First-principles data

formula  space group  system  theory  remark  result  experiment
BaSr2Ti3O9  P4/mmm  +1.6% biaxial strain in the (001) plane  WC  -  theoretical energy band gap 1.71 eV  -
WMoSe2Te2  P3m1  -1.5% uniaxial strain along [11-20]  DFT-LDA  doubtful  m<sub>e</sub>* 0.55 mₑ  -
PtSe<sub>2</sub>  -  sheet  GGA-PBEsol  -  conduction band minimum below the vacuum level 4.46 eV  -
Hf2TiSiO8  I-4m2  +1.2% shear strain between [110] and [001]  GGA-PBE  -  orientationally averaged effective hole mass (harmonic average) 4.294 mₑ  -
α-MgSO<sub>4</sub>  -  -2.25% uniaxial strain parallel to [010]  GGA-PBEsol  -  mean atomic volume 10.9 Å³ per atom  unstrained MgSO4 (Cmcm): volume 10.96 Å³/atom (4 K, diffraction)
AuCu5Cl6  P3m1  -  GGA-PBEsol  -  mean atomic volume 19.4 Å³ per atom  -
Sn<sub>3</sub>C<sub>2</sub>  R3m  -  r2SCAN+rVV10  -  theoretical energy band gap 0.00 eV  -
MgHgS<sub>2</sub>  P-4m2  (001) biaxial strain, ε<sub>∥</sub> = -3.6%, ε<sub>⊥</sub> = 0  GGA-PBEsol  -  theoretical energy band gap 1.23 eV  -
WO<sub>3</sub>  P-42<sub>1</sub>m  biaxially strained by +2.4% in the (001) plane  PET-OMAD-S (machine-learned potential)  -  energy relative to the unstrained structure 6.770 meV/atom; average of the two in-plane principal stresses (tension taken as positive) 2.592 GPa  -
NaLuO<sub>2</sub>  R-3m  -  GGA-PBE  -  lowest Γ-point phonon frequency excluding acoustic modes (imaginary reported as negative) 124.4 1/cm  -
MgCd<sub>3</sub>S<sub>2</sub>Se<sub>2</sub>  Amm2  -  GGA-PBEsol  -  calculated density 4.676 g cm⁻³; mean nearest-neighbour distance 2.525 Å; unit-cell parameter a 4.195 Å; b-axis lattice constant 8.367 Å; length of lattice vector c 11.81 Å; mean distance between the cadmium site and the 4 closest atoms 2.579 Å  -
rock-salt AgCl  Fm-3m  at 4 GPa  GGA-PBE  -  mean atomic volume 20.6 Å³ per atom  AgCl (Fm-3m) at ambient pressure: volume 21.33 Å³/atom (diffraction)
LiInAuSn  F-43m  -  PET-OMat-S (machine-learned potential)  -  lowest Γ-point phonon frequency excluding acoustic modes (imaginary reported as negative) 58.63 1/cm  -
GeBrI  -  sheet  r²SCAN  doubtful  IP 6.67 eV  -
YZn<sub>5</sub>  P6/mmm  -  GGA-PBEsol  -  calculated density 7.083 g cm⁻³; mean nearest-neighbour distance 2.632 Å; unit-cell parameter a 5.224 Å; length of lattice vector c 4.124 Å; mean distance between the yttrium site and the 18 closest atoms 3.224 Å  a = 5.185, c = 4.382 Å (diffraction)
YScAlN<sub>3</sub>  P3m1  -  r2SCAN0  -  theoretical energy band gap 2.33 eV  -
K<sub>2</sub>Mg<sub>3</sub>Ga<sub>3</sub>  R3m  shear strain of +1.12% between the [11-20] and [1-100] directions  GGA-PBEsol  -  mean nearest-neighbour distance 3.056 Å; shortest Mg–neighbor distance in the first coordination shell 3.057 Å; longest Mg bond length in the first coordination shell 3.613 Å  -
Mo<sub>4</sub>S<sub>7</sub>Se  P3m1  -  MACE-MPA-0+D3(BJ) (machine-learned potential)  -  mean atomic volume 18.0 Å³ per atom  -
LaYTa2O8  P2  +1% biaxial strain in the (010) plane  GGA-PBEsol  -  theoretical direct band gap 4.134 eV  -
CoNiAl<sub>2</sub>  R3m  -  GGA-PBEsol  doubtful  total magnetic moment per atom 0.29 μB/atom  -
HfNbSi<sub>2</sub>O<sub>8</sub>  P-4m2  -  GGA-PBE  doubtful  electronic DOS in a window of about ±0.4 eV centered on the Fermi energy 0.229 states/eV per atom  -
Sn<sub>3</sub>GeSe<sub>4</sub>  -  sheet  DFT-LDA  -  theoretical energy band gap 0.95 eV  -
beta-Sn  -  (001) biaxial strain, ε<sub>∥</sub> = +3%, ε<sub>⊥</sub> = 0  GGA-PBEsol  -  theoretical energy band gap 0.00 eV  unstrained Sn (I41/amd): band gap 0 eV (a metal, no gap)
IrCuAl2  P4/mmm  at 4 GPa  GGA-PBEsol  without LO-TO splitting  highest phonon wavenumber at q = 0 (without LO–TO splitting) 413 1/cm  -
wurtzite BeO  P63mc  -  PBE+D3  -  mean atomic volume 6.9 Å³ per atom  volume 6.90 Å³/atom (diffraction)
TaVWN3  Amm2  at 6 GPa  DFT-LDA  -  electronic DOS in a window of about ±0.2 eV centered on the Fermi energy 0.399 states/eV per atom  -
Ta<sub>2</sub>NbN<sub>3</sub>  P3  -0.8% uniaxial strain parallel to [11-20]  r²SCAN  -  theoretical energy band gap 0.00 eV  -
PtGe<sub>3</sub>Se<sub>3</sub>Te  P4/mmm  -2% uniaxial strain parallel to [110]  r²SCAN  -  average transverse strain 0.648 %  -
ScInAlN3  P3m1  -  PET-OMat-S (machine-learned potential)  -  mean atomic volume 11.0 Å³ per atom  -
Sc<sub>2</sub>Ge<sub>2</sub>O<sub>5</sub>  P-3m1  -  rev-vdW-DF2  -  unit-cell parameter a 3.256 Å; length of lattice vector c 12.83 Å; calculated density 4.443 g cm⁻³; mean nearest-neighbour distance 2.202 Å  -
TiVSi2  R-3m  -  PET-MAD-S 1.6 (machine-learned potential)  -  formation energy -0.26 eV/atom  -
Al<sub>4</sub>SbAs<sub>3</sub>  P-43m  biaxially strained by -0.75% in the (001) plane  MACE-MPA-0+D3(BJ) (machine-learned potential)  -  lowest Γ-point phonon frequency excluding acoustic modes (imaginary reported as negative) 82.93 1/cm  -